(NH<sub>4</sub>)<sub>6</sub>Sb<sub>4</sub>(SO<sub>4</sub>)<sub>3</sub>F<sub>12</sub> (P3, No. 143)
functional: r2SCAN+D3
lattice constant a: 16.867 Å
lattice constant c: 7.437 Å
measured: a = 17.104, c = 7.543 Å (trigonal, single crystal, 298 K, X-ray diffraction)

BiCuOSe (P4/nmm, No. 129)
functional: LAK
theoretical band gap: 0.47 eV
measured: band gap = 0.82 eV (powder, infrared diffuse reflectance)

1T-ZrS<sub>2</sub>
functional: r2SCAN
lattice constant a: 3.691 Å
lattice constant c: 6.098 Å
measured: a = 3.661 Å (CdI2 type)

chalcopyrite AgFeSe<sub>2</sub>
functional: HSE06+D3
theoretical least direct gap: 1.77 eV